Simulation summary

DFT-PBEsol run on hafnium zirconium vanadium nitride (HfZr₂V₂N₅) [R-3m], +3% isotropic strain within the (11-20) plane finished: D(E) averaged from about 0.2 eV below to about 0.2 eV above E_F = 0.524 states/eV per atom, total energy per atom referenced to zero strain = 28.70 meV/atom, mean in-plane stress (negative in compression) = 14.61 GPa
DFT-PBE run on PbSi3C2Ge2 [Pm] finished: shortest Si nearest-neighbour distance = 1.846 Å, distance from Si to its farthest first-shell neighbor = 3.211 Å
hybrid DFT (HSE06) run on sodium lanthanum titanium oxide (NaLaTi₂O₆) [P4/mmm] finished: calculated band gap = 3.41 eV
DFT (LDA) run on ordered SnS₁.₂₅Se₀.₇₅ [R3m], -0.8% isotropic strain within the (0001) plane finished: strain along the (0001) plane normal = 0.357 %
PBE+D3(BJ) run on ordered InSe₀.₇₅S₀.₂₅ [P3m1], +2% (0001) biaxial strain, out-of-plane dimension fixed finished: total energy per atom referenced to zero strain = 5.766 meV/atom, mean in-plane stress (negative in compression) = 1.565 GPa
MACE-MPA-0 (machine-learned potential) run on chromium aluminum fluoride (CrAlF₅) [Immm] finished: cell volume per atom = 12.4 A^3/atom
WC run on strontium lutetium aluminum germanide (SrLuAl₄Ge₄) [P2/m] finished: D(E) averaged from about 0.2 eV below to about 0.2 eV above E_F = 0.207 states/eV per atom
DFT-PBEsol run on D022 Pd₃V (remark: not the ground state) finished: calculated band gap = 0.00 eV
DFT-PBE run on rock-salt TmN finished: formation energy from the elements = -1.32 eV per atom; vs measured: formation enthalpy = -334 kJ/mol (rock salt)
DFT (LDA) run on zirconium niobium fluoride (ZrNbF₆) [Fm-3m], +1% isotropic strain within the (111) plane finished: cell volume per atom = 16.8 A^3/atom
DFT-PBEsol run on SrLaGaO4 [I4mm], +0.75% biaxial strain in the (110) plane finished: strain along the (110) plane normal = -0.616 %
PET-OMat-S (machine-learned potential) run on cobalt nickel germanide (CoNi₃Ge₄) [Pm], -2.4% isotropic strain within the (001) plane finished: total energy per atom referenced to zero strain = 10.52 meV/atom, mean in-plane stress (negative in compression) = -5.074 GPa
PET-OMat-S (machine-learned potential) run on niobium molybdenum chromium nitride (NbMoCr₂N₂) [P4mm] finished: bulk modulus = 291 GPa
DFT-PBE run on sodium bismuth titanium oxide (NaBiTi₂O₆) [P4mm] finished: low-frequency dielectric constant = 26.3; vs measured: Bi0.5Na0.5TiO3 (alloy, R3c): static permittivity = 302.6 (ceramic, at 1 kHz)
DFT-PBEsol run on Ru-Rh compound Ru₃Rh [R-3m] finished: ρλ figure of merit for basal-plane transport = 3.693 10⁻¹⁶ Ω m², c-axis resistivity–mean free path product = 5.205 10⁻¹⁶ Ω m²
DFT (r2SCAN) run on Rb2PbCl6 [Fm-3m] finished: calculated band gap = 1.62 eV
non-SCC DFTB (tight binding) run on SiO₂ [C2/c], +3% uniaxial deformation along [001] finished: cell volume per atom = 14.3 A^3/atom; vs measured: unstrained SiO2 (C2/c): volume = 17.22 Å³/atom (diffraction)
DFT (r2SCAN) run on PbGeSe₂Te, free-standing 2D crystal, fixed PbSnSe₂Te cell (remark: doubtful) finished: WF = 5.98 eV
PET-MAD-S 1.6 (machine-learned potential) run on cadmium phosphide (CdP₂) [I4₁22] finished: formation energy from the elements = -0.17 eV per atom
DFT (LDA) run on BP [F-43m], fixed BAs cell finished: ⟨d_NN⟩ = 2.056 Å, average distance from the P site to its 4 nearest neighbors = 2.056 Å
DFT-PBEsol run on AuCuSn2 [P3m1], -2% uniaxial strain along [0001] finished: D(E) averaged from about 0.4 eV below to about 0.4 eV above E_F = 0.331 states/eV per atom
PET-MAD-S 1.6 (machine-learned potential) run on lithium niobium sulfide (LiNbS₃) [R3c] (remark: without LO-TO splitting) finished: top zone-centre optical mode = 450 cm-1
DFT (r2SCAN) run on Sr2ZrNbO6 [P4/mmm] finished: formation energy from the elements = -3.30 eV per atom
DFT (r2SCAN) run on potassium magnesium antimonide (KMgSb) [P4/nmm] finished: C33 = 38.42 GPa, C44 = 11.83 GPa, Poisson's ratio (Hill) = 0.238, polycrystalline P-wave velocity = 3.819 km s⁻¹, polycrystalline shear wave velocity = 2.240 km s⁻¹, Debye temperature from elastic constants = 233.0 K